First-principles data

According to LAK on r²SCAN geometries, an O atom (bonded to 1 In, 1 Ga and 1 Zn; to 2 In, 1 Ga and 1 Zn without the defect; 3.58 Å from the defect) at an O vacancy (charge +2; the missing O was bonded to 1 In, 1 Ga and 1 Zn; nearest metals In at 2.8 Å, Zn at 2.9 Å, Ga at 3.1 Å, In at 3.3 Å and Ga at 3.5 Å) in In-Ga-Zn oxide (amorphous, 2:3:1 metal atomic ratio) (remark: such values missed their lab check; a learned potential made the glass; includes a lasting rearrangement of the glass) has a quadrupole coupling C_Q of ¹⁷O of 5.14 MHz. At the HSE06 hybrid DFT level, a hydrogen-for-oxygen substitution (H$_{O}$) in quartz-type germanium dioxide (remark: a charge may not be stable; the host's gap may be too narrow; this method missed its lab check) shows a transition level above valence band (+1/0) of 4.55 eV, a transition level below conduction band (+1/0) of 1.30 eV, a transition level above valence band (0/-1) of 4.70 eV and a transition level below conduction band (0/-1) of 1.14 eV. At the CCSD(T)//ωB97X-D3(BJ) level, the reaction PdF$_{2}$(g) → PdF(g) + F(g) (remark: not checked against measurements; a ground state's spin is unsure) shows a bond dissociation energy at 0 K of 3.05 eV. According to CCSD(T)//ωB97X-D3(BJ), the gas-phase ion-pair dissociation e⁻ + CF$_{3}$OCF$_{3}$ → CF$_{3}$OCF$_{2}$⁺ + F⁻ + e⁻ (parent molecule: bis(trifluoromethyl) ether) (remark: not checked against measurements) has a thermochemical threshold energy at 0 K of 10.21 eV. According to r²SCAN+rVV10, wurtzite-structure Al$_{0.75}$Sc$_{0.25}$N with 16.7% of its cation sites occupied by Y ((0001) layer under equibiaxial strain of +3%, one Al$_{28}$Sc$_{12}$Y$_{8}$N$_{48}$ special quasi-random cell, domain-wall-free polarity inversion through the h-BN-like layered structure) (remark: this method missed its lab check; real films switch at far lower fields) has an intrinsic coercive field from the path's steepest slope (forward) of 12.1 MV/cm and an intrinsic coercive field from the path's steepest slope (backward) of 12.6 MV/cm. In the lab, NbPSe (Immm) shows a = 3.462, b = 4.821, c = 12.33 Å (diffraction, on the paper's own axes). At the r2SCAN meta-GGA level, NbPSe (Immm) (a is the shortest and c the longest lattice vector) shows a lattice constant a of 3.515 Å, a lattice constant b of 4.838 Å and a lattice constant c of 12.416 Å. According to RPBE//rev-vdW-DF2, CH$_{2}$C(O)O on the (111) surface of copper (remark: the same calculation in rev-vdW-DF2 missed its lab check) has a formation energy (against CH4(g), H2O(g) and H2(g)) of 4.45 eV. At the B2GP-PLYP-D3(BJ)//ωB97X-D3(BJ) level, the gas-phase ion-pair formation e⁻ + HfMe(NMe2) → HfMe⁺ + NMe2⁻ + e⁻ (remark: not checked against measurements; the spin-orbit correction may lower a closed shell slightly too much) shows a thermochemical threshold energy at 0 K of 10.03 eV.